In the lab, TaO (Fm-3m) at ambient pressure shows a volume of 10.50 Å³/atom (diffraction). We ran vdW-DF3-opt1 on TaO (R-3m, No. 166) (at 8 GPa) and found that its mean atomic volume is 11 Å³ per atom.
When EuMn2Sb2 (P-3m1, No. 164) is calculated with PET-OMat-S (machine-learned potential) (remark: not the ground state), the mean atomic volume is 27 Å³ per atom.
We ran HSE03 on RbCuS (P63/mmc, No. 194) and found that its mean atomic volume is 24 Å³ per atom.
When CsBe4As3 (P4/mmm, No. 123) is calculated with DFT (PBEsol), the mean atomic volume is 18 Å³ per atom.
When Yb2ScInO (P4/mmm) is calculated with HSEsol, the mean atomic volume is 20 Å³ per atom.
We ran r2SCAN meta-GGA on kiddcreekite Cu6SnWS8 and found that its mean atomic volume is 20 Å³ per atom.
We ran DFT (PBEsol) on CaAg3Ga (I4mm, No. 107) and found that its mean atomic volume is 20 Å³ per atom.
When SnS2 (I-42d, No. 122) is calculated with r2SCAN+rVV10 (remark: doubtful: it relaxed to a cell whose proportions differ from the given one's by over 8%), the mean atomic volume is 27 Å³ per atom.
We ran PET-OMat-S (machine-learned potential) on MgIn8 (I4/mmm, No. 139) and found that its mean atomic volume is 27 Å³ per atom.
When Mo2Ru4AgAl (R-3m, No. 166) (-3.6% axial strain in the [0001] direction) is calculated with DFT-LDA, the mean atomic volume is 14 Å³ per atom.
When Cs2P2SO5 (Imm2, No. 44) is calculated with MACE-MPA-0+D3(BJ) (machine-learned potential), the mean atomic volume is 23 Å³ per atom.
When RbCdClBr2 (P21/m, No. 11) (under biaxial strain of +0.75% in the (001) plane) is calculated with r2SCAN meta-GGA, the mean atomic volume is 33 Å³ per atom.
Experimentally, VPt (P4/mmm) has a volume of 14.08 Å³/atom (diffraction). When VPt (P4/mmm, No. 123) is calculated with HSE06 hybrid DFT, the mean atomic volume is 14 Å³ per atom.
In the lab, unstrained CdS (F-43m) shows a volume of 24.81 Å³/atom (diffraction). We ran HSE06 hybrid DFT on rock-salt CdS (Fm-3m) (+1% biaxial strain in the (110) plane) and found that its mean atomic volume is 21 Å³ per atom.
When Zr2InC (R3m, No. 160) is calculated with HSE06 hybrid DFT, the mean atomic volume is 18 Å³ per atom.
As measured, unstrained SiC (R3m) has a volume of 10.33 Å³/atom (diffraction). We ran GFN1-xTB (tight binding) on SiC (Imm2, No. 44) (under biaxial strain of +1.5% in the (001) plane) and found that its mean atomic volume is 12 Å³ per atom.
We ran r2SCAN-L on In4Cu4BiSb3 (P-43m, No. 215) and found that its mean atomic volume is 23 Å³ per atom.
We ran HISS on CaAgCuSi2 (I-4m2, No. 119) (at 4.5 GPa) and found that its mean atomic volume is 17 Å³ per atom.
When CaPdZnGe (R3m, No. 160) is calculated with r2SCAN+D3(BJ)-ATM, the mean atomic volume is 20 Å³ per atom.
When PF3 (Ama2, No. 40) (at 0.5 GPa) is calculated with r2SCAN+D3(BJ)-ATM, the mean atomic volume is 16 Å³ per atom.
We ran SevenNet-0 (machine-learned potential) on ScPdNi4 (F-43m, No. 216) (+1.5% axial strain in the [110] direction) and found that its mean atomic volume is 13 Å³ per atom.
We ran DFT (PBEsol) on RhGe2 (Pnnm, No. 58) and found that its mean atomic volume is 17 Å³ per atom.
When In2Ga2As3Sb (R3m, No. 160) is calculated with PET-OMAD-S (machine-learned potential), the mean atomic volume is 27 Å³ per atom.
We ran DFT (PBEsol) on Al4P2AsSb (P-42m) and found that its mean atomic volume is 23 Å³ per atom.
We ran DFT (PBEsol) on MgScNO (P4/mmm, No. 123) and found that its mean atomic volume is 10 Å³ per atom.
When Ni2Ag3 (R-3m, No. 166) is calculated with HSE06 hybrid DFT (remark: doubtful), the mean atomic volume is 15 Å³ per atom.
We ran HSE06+D3(BJ) on ZrSeS (Cm, No. 8) and found that its mean atomic volume is 23 Å³ per atom.
When SrCaAs2 (P-6m2, No. 187) is calculated with HISS, the mean atomic volume is 29 Å³ per atom.
In the lab, CuGaS2 (I-42d) shows a volume of 18.75 Å³/atom (diffraction). When CuGaS2 (P63/mmc, No. 194) is calculated with DFT (PBEsol), the mean atomic volume is 19 Å³ per atom.
We ran PET-OMat-S (machine-learned potential) on B2AsP (R3m, No. 160) (4:4 superlattice) and found that its mean atomic volume is 13 Å³ per atom.
When KMgTlF4 (I4mm, No. 107) is calculated with SevenNet-l3i5 (machine-learned potential), the mean atomic volume is 16 Å³ per atom.
We ran HSE06 hybrid DFT on YIn2AlN4 (Pm, No. 6) and found that its mean atomic volume is 15 Å³ per atom.